{"formula": "hexagonal Mo3C2", "sg": "P63/mmc, No. 194", "xc": "AM05", "density of states within about 0.2 eV of the Fermi level [states/eV per atom]": 0.599}
{"formula": "PbSnS2", "sg": "R-3m", "case": "+1.5% biaxial strain in the (11-20) plane", "xc": "WC", "energy relative to the unstrained cell [meV/atom]": 3.477, "mean in-plane stress, positive in tension [GPa]": 1.608}
{"formula": "trigonal ordered In0.25Ga0.75Se0.75S0.25", "sg": "P3m1, No. 156", "case": "(0001) in-plane biaxial strain of -1%", "xc": "PET-OMat-S+D3(BJ) (machine-learned potential)", "energy relative to the unstrained cell [meV/atom]": 1.653, "mean in-plane stress, positive in tension [GPa]": -1.096}
{"formula": "Fe3Co2Pt", "sg": "P4/mmm", "xc": "optB88-vdW", "density of states within about 0.2 eV of the Fermi level [states/eV per atom]": 0.770, "spin polarisation near the Fermi level [%]": -56.18, "largest spin moment on one atom [μB]": 2.717}
{"formula": "Li2CoNiO4", "sg": "C2/m", "xc": "GGA-PBEsol", "density of states within about 0.4 eV of the Fermi level [states/eV per atom]": 0.330, "spin polarisation near the Fermi level [%]": 71.52, "energy relative to the Imma (form 1) structure [meV/atom]": 1.950}
{"formula": "hcp Ru", "sg": "P63/mmc", "xc": "GGA-PBE", "volume [Å³ per atom]": 13.7, "experiment": "volume 13.57 Å³/atom (diffraction)"}
{"formula": "gamma-Mg2GeO4", "xc": "MS2", "electron effective mass [electron masses]": 0.32}
{"formula": "zinc-blende GaBi", "case": "uniaxial strain ε = -0.8% along [001]", "xc": "WC", "remark": "doubtful: the k-mesh, or the interpolation on it, may be too coarse", "density of states within about 0.2 eV of the Fermi level [states/eV per atom]": 0.117}
{"formula": "monoclinic SbFeO2F2", "sg": "C2/c, No. 15", "case": "P = 2 GPa", "xc": "HSE03", "magnetic moment [μB per atom]": 0.00}
{"formula": "monoclinic V3Mn3Sn2", "sg": "Pm, No. 6", "case": "uniaxial strain ε = +2% along [010]", "xc": "GGA-PBE", "remark": "doubtful", "magnetic moment [μB per atom]": 0.59}
{"formula": "W2MoGeSi5", "sg": "Cm", "case": "+3% biaxial strain in the (100) plane", "xc": "GGA-PBEsol", "density of states within about 0.2 eV of the Fermi level [states/eV per atom]": 0.131, "energy relative to the unstrained cell [meV/atom]": 38.42, "mean in-plane stress, positive in tension [GPa]": 14.26}
{"formula": "B3 ZnO", "case": "(111)-plane biaxial strain: +2%, cell clamped out of plane", "xc": "Tersoff (force field)", "lowest optical phonon at the zone centre (negative if imaginary) [cm⁻¹]": 625.9}
{"formula": "orthorhombic ordered Zr0.5Hf0.5TaN2", "sg": "Cmmm, No. 65", "case": "P = 3 GPa", "xc": "GGA-PBE", "density of states within about 0.2 eV of the Fermi level [states/eV per atom]": 0.384}
{"formula": "monoclinic ordered Ga0.5Al1.5O3", "sg": "Pm, No. 6", "case": "(001) in-plane biaxial strain of +2.4%", "xc": "HSE06@PBE", "calculated band gap [eV]": 4.73, "experiment": "Ga0.5Al1.5O3 (alloy, R-3c): band gap 7.88 eV (film, XPS energy-loss onset)"}
{"formula": "tetragonal BaFe2SnO6", "sg": "P4/mmm, No. 123", "xc": "rigid-ion Morse (force field)", "lowest optical phonon at the zone centre (negative if imaginary) [cm⁻¹]": -163.3}
{"formula": "Sc2Pt8GaSb", "sg": "R3m", "xc": "GGA-PBEsol", "formation energy [eV per atom]": -0.59}
{"formula": "tetragonal CeIr2P2", "sg": "P4/nmm, No. 129", "xc": "MACE-MPA-0 (machine-learned potential)", "formation energy [eV per atom]": -1.04}
{"formula": "rhombohedral CdSnO3", "sg": "R32, No. 155", "xc": "GGA-PBE", "lowest optical phonon at the zone centre (negative if imaginary) [cm⁻¹]": 74.55}
{"formula": "WMoS4", "sg": "P-6m2", "xc": "r²SCAN", "calculated band gap [eV]": 1.03, "experiment": "WMoS4 (alloy, P63/mmc): band gap 1.4 eV (photoluminescence at ambient conditions)"}
{"formula": "CoPtB2", "sg": "Amm2", "xc": "GGA-PBE", "formation energy [eV per atom]": -0.10}
{"formula": "trigonal In2AlSbAs2", "sg": "P3m1, No. 156", "case": "(0001) in-plane biaxial strain of -0.8%", "xc": "GGA-PBEsol", "energy relative to the unstrained cell [meV/atom]": 1.290, "mean in-plane stress, positive in tension [GPa]": -0.903}
{"formula": "orthorhombic Ta3WMo2", "sg": "Amm2, No. 38", "case": "uniaxial strain ε = -1.5% along [010]", "xc": "r²SCAN", "density of states within about 0.2 eV of the Fermi level [states/eV per atom]": 0.699, "energy relative to the unstrained cell [meV/atom]": 2.904, "uniaxial stress, positive in tension [GPa]": -3.228}
{"formula": "rhombohedral Zn7S4Se3", "sg": "R3m, No. 160", "xc": "PET-MAD-S 1.6+D3(BJ) (machine-learned potential)", "volume [Å³ per atom]": 20.6}
{"formula": "cubic NdVO3", "sg": "Pm-3m, No. 221", "case": "P = 3 GPa", "xc": "GGA-PBEsol", "lattice constant a [Å]": 3.786, "density [g/cm³]": 7.439, "mean distance to the nearest neighbour [Å]": 2.050, "shortest distance from Nd to its first shell of neighbours [Å]": 2.677, "longest distance from Nd to its first shell of neighbours [Å]": 2.677, "change in volume [%]": -1.369, "experiment": "NdVO3 (Pm-3m) at ambient pressure: a = 3.89 Å (diffraction); NdVO3 (perovskite, Pnma) at ambient pressure: density 6.868 g/cm³ (from unit-cell volume)"}
{"formula": "Cu8O3S", "sg": "P-42m", "xc": "GGA-PBEsol", "lattice constant a [Å]": 4.334, "lattice constant c [Å]": 8.956, "density [g/cm³]": 5.809, "mean distance to the nearest neighbour [Å]": 1.856}
{"formula": "tetragonal CeLaFe2Ge2", "sg": "P4mm, No. 99", "xc": "GGA-PBEsol", "calculated band gap [eV]": 0.00}
{"formula": "monoclinic PdNi3GeSi3", "sg": "Pm, No. 6", "xc": "SevenNet-l3i5 (machine-learned potential)", "bulk modulus [GPa]": 155}
{"formula": "orthorhombic Na2PtO3", "sg": "Fddd, No. 70", "case": "(001) in-plane biaxial strain of -1%", "xc": "GGA-PBE", "hole mass (harmonic mean over directions) [m_e]": 1.951, "energy relative to the unstrained cell [meV/atom]": 1.626, "mean in-plane stress, positive in tension [GPa]": -1.977}
{"formula": "T′-La2PdO4", "xc": "GGA-PBE", "remark": "doubtful", "density of states within about 0.2 eV of the Fermi level [states/eV per atom]": 0.333}
{"formula": "alpha-ZrSi", "sg": "Pnma, No. 62", "xc": "GGA-PBE", "density of states within about 0.4 eV of the Fermi level [states/eV per atom]": 0.324}
{"formula": "Ga2InP3", "sg": "P3m1", "case": "-2.25% biaxial strain in the (0001) plane", "xc": "r²SCAN", "hole mass (harmonic mean over directions) [m_e]": 0.258}
{"formula": "BP", "sg": "F-43m", "case": "on the lattice of BAs", "xc": "GGA-PBE", "remark": "without LO-TO splitting", "highest zone-center phonon [cm⁻¹]": 668, "experiment": "unstrained BP (zinc blende, F-43m): highest zone-centre phonon 794 cm⁻¹ (300 K, Raman scattering)"}